DFT results

We ran PBE on cubic BaSrHf2O6 [Fm-3m, cubic] (ε_biax = -3.6% in the (001) plane, all other strains zero) and found that its ΔE vs. the undeformed cell is 55.45 meV per atom and its average in-plane stress (tensile positive) is -18.34 GPa.
We ran PET-MAD-S 1.6 (machine-learned potential) on rhombohedral MgZn4S4Se [R3m, rhombohedral] and found that its lowest Γ-point phonon frequency excluding acoustic modes (imaginary reported as negative) is 42.90 cm⁻¹.
When trigonal MnFeSe2 [P-3m1, trigonal] is calculated with PBE, the magnetization M is 1.2 μ_B/atom.
When monoclinic Y6ScAlN8 [C2/m, monoclinic] (uniaxial strain ∥ [001]: -3%) is calculated with PBEsol, the volume per atom is 13 Å^3/atom.
We ran SevenNet-l3i5 (machine-learned potential) on alpha-nickel sulphide [P63/mmc, hexagonal] and found that its volume per atom is 13 Å^3/atom. In experiments on it, the volume is 13.71 Å³/atom (300 K, diffraction).
We ran PBEsol on monoclinic InSc3O6 [Cm, monoclinic] and found that its m_h* (harmonic average over directions) is 2.665 m_0.
We ran PBE on hexagonal ZrSiC2 [P63mc, hexagonal] (remark: doubtful: it includes the strain energy of another functional's geometry) and found that its E_form is 0.0 eV per atom.
When CuFePt2F12 [P-1] (-1.5% uniaxial strain along [100]) is calculated with PBEsol, the longest center-to-vertex distance in the Cu coordination polyhedron is 2.036 angstrom and the average transverse strain is 0.263 %.
When triclinic InGa3Al2P2As4 [P1, triclinic] (P1-type order, 43% pairs of dissimilar atoms) is calculated with PET-OMAD-S (machine-learned potential), the volume per atom is 23 Å^3/atom.
When rhombohedral Zn3InAlO6 [R3m, rhombohedral] (2.5 GPa) is calculated with SCAN, the calculated minimum direct band gap is 0.493 eV.
We ran LDA+U on tetragonal V2AsPO8 [I-4, tetragonal] and found that its magnetization M is 0.3 μ_B/atom.
When cubic BaSrHfZrO6 [F-43m, cubic] is calculated with PBE, the E_form is -3.3 eV per atom.